Co4Rh (I4/m) / DFT (r2SCAN) / lattice constant a: 5.709 angstrom / c-axis lattice parameter: 3.577 angstrom / calculated density: 9.648 g cm⁻³ / mean NN distance: 2.506 angstrom
Co3Ni (P-6m2), +1% (0001) biaxial strain / PBEsol+SOC / density of states within about 0.2 eV of the Fermi energy: 0.984 states/eV per atom / maximum local spin moment: 1.641 μB / magnitude of the largest atomic orbital magnetic moment: 0.073 μB
FeCo2PtN (P4/mmm), +1% (001) biaxial strain / SevenNet-0 (machine-learned potential) / energy difference ΔE with respect to the unstrained lattice: 2.219 meV per atom / direction-averaged in-plane stress σip (positive for tension): 3.220 GPa
RhCo6 (C2/m), +1.5% (001) biaxial strain / DFT (r2SCAN) / volume: 11.7 Å3/atom
WNi4Pd2Zn (P-4m2) / MACE-MPA-0 (machine-learned potential) / volume: 12.9 Å3/atom
ordered Zr2Te2.5S0.5 (C2/m), +1.5% (010) biaxial strain / DFT (PBEsol) (remark: doubtful) / density of states within about 0.2 eV of the Fermi energy: 0.358 states/eV per atom
ZrTaNbMoS8 (Pmm2) / DFT (r2SCAN) / net spin moment: 0.08 μB/atom
germanium-III, +3% (100) biaxial strain / hybrid DFT (HSE06) / volume: 21.8 Å3/atom; vs expt.: unstrained Ge (P43212): volume = 20.45 Å³/atom (diffraction)
Cs2TaSBr5 (I4mm) / evGW@r²SCAN / theoretical smallest direct gap: 4.988 eV
yttrium orthotantalate (YTaO4) (P-4m2), under 5 GPa pressure / SevenNet-0 (machine-learned potential) / volume: 11.3 Å3/atom; vs expt.: YTaO4 (P2/c) at ambient pressure: volume = 12.25 Å³/atom (diffraction)
Hf4MoIr3 (I4/mmm) / PBEsol+SOC / density of states within about 0.2 eV of the Fermi energy: 0.396 states/eV per atom
ordered Al0.6Ga0.4N (I-4m2) / optPBE-vdW / harmonic average of the effective mass of holes over crystal directions: 0.634 mₑ
Mn4Co5 (I4/mmm) / DFT (r2SCAN) / density of states within about 0.2 eV of the Fermi energy: 0.433 states/eV per atom / spin polarization around the Fermi energy: -22.64 % / maximum local spin moment: 3.504 μB
HfIrSb (P-42m) / DFT (r2SCAN) / formation energy per atom: -0.76 eV/atom
Pb2MgSi2O7 (P-421m), constrained to the Ca2MgSi2O7 lattice / WC / theoretical E_gap: 2.55 eV
Sr3Ta2TiO9 (P-3m1), -1.6% uniaxial strain along [11-20] / DFT (r2SCAN) / average lateral strain: 0.476 %
Mg5BeS3Se3 (P3m1) / PET-MAD-S 1.6 (machine-learned potential) / shear modulus (VRH average): 19.63 GPa / Young's modulus E in the Hill approximation: 52.59 GPa / stiffness matrix element C11: 81.48 GPa / stiffness matrix element C12: 41.23 GPa / stiffness matrix element C13: 37.87 GPa / stiffness matrix element C33: 95.52 GPa
trinickel silicide (Ni3Si) (Fm-3m) / DFT (PBEsol) / volume: 10.5 Å3/atom
AgAlSe2 (P-4m2), +3% biaxial strain in the (001) plane / HSEsol / threshold energy for strong absorption (10 per micrometer): 3.268 eV / power reflection coefficient at 589 nm: 20.04 % / real refractive index (589 nm): 2.615 / k (589 nm): 0.119 / real refractive index (193 nm): 2.500 / k (193 nm): 1.644; vs expt.: unstrained AgAlSe2 (chalcopyrite, I-42d): refractive index = 2.47
ZnGaAlS4 (I-4), under 1 GPa pressure / DFT (r2SCAN) / change in cell volume: -1.861 %
Sc2MnCo3 (P-3m1), constrained to the Sc2MnRh3 lattice / DFT (PBEsol) / theoretical E_gap: 0.00 eV
ScPtAlGe (Cmcm) / DFT (PBEsol) / calculated density: 8.330 g cm⁻³ / mean NN distance: 2.584 angstrom / lattice constant a: 3.297 angstrom / b-axis lattice constant: 18.87 angstrom / c-axis lattice parameter: 4.353 angstrom / average distance from the Sc site to its 14 nearest neighbors: 3.046 angstrom
C3I3P3 (R-3c), under 3 GPa pressure / HSE06+D3 / lattice constant a: 8.623 angstrom / c-axis lattice parameter: 19.78 angstrom / calculated density: 3.986 g cm⁻³ / mean NN distance: 1.835 angstrom / average distance from the P site to its 2 nearest neighbors: 1.706 angstrom
TiFeSi2 (Fm-3m), constrained to the MnFeSi2 lattice / PBEsol+DMFT / largest persistent d-electron local moment in the paramagnet: 0.774 μB / highest instantaneous on-site magnetic moment of the d electrons: 1.815 μB / effective mass enhancement: 1.702